We ran optB88-vdW on a SiGeO4(100) slab (space group Cmmm) (9.2 Å film) and found that its ionization energy is 7.95 eV. When a sheet of InSbTe3 is calculated with GGA-PBE, the ionization energy is 5.03 eV. We ran HSE on a 2D slab of Sb2Te3 (antimony telluride) (space group R-3m) (2 layers) and found that its ionization energy is 4.83 eV. We ran GGA-PBE on a Zn2SSe(10-10) slab (space group P6_3mc) (10.3 Å film) and found that its ionization energy is 5.57 eV. We ran LAK on a Ge2BiSbTe5(010) slab (space group Cm) (12.1 Å film) and found that its ionization energy is 4.43 eV. When an ilmenite-type magnesium metagermanate(0001) slab (space group R-3) (4.6 Å film) is calculated with HSEsol, the ionization energy is 6.28 eV. When a Mg4ZnS5(100) slab (space group C2/m) (15.9 Å film) is calculated with vdW-DF-cx, the ionization energy is 4.91 eV. We ran r²SCAN on a (110)-oriented surface of ThSiO4 (thorium silicate) (space group I4_1/amd) (7.6 Å film) and found that its ionization energy is 7.24 eV. We ran HSE06@PBE on a Ge3Si(11-20) slab (space group R3m) (7.9 Å film, hydrogen-capped) and found that its ionization energy is 4.80 eV. We ran LDA on a (11-20)-oriented surface of ScAlO3 (scandium aluminate) (space group R3c) (10.1 Å film) and found that its ionization energy is 6.97 eV. We ran r²SCAN on a sheet of beta-GaS (space group P63/mmc) (2 layers) and found that its ionization energy is 6.23 eV. In the lab, GaS (P63/mmc) shows an ionisation energy of 6.5 eV (ultraviolet photoemission in ultrahigh vacuum). When an InGaSb2(11-20) slab (space group P3m1) (4.5 Å film) is calculated with PBEsol+D3, the ionization energy is 5.12 eV.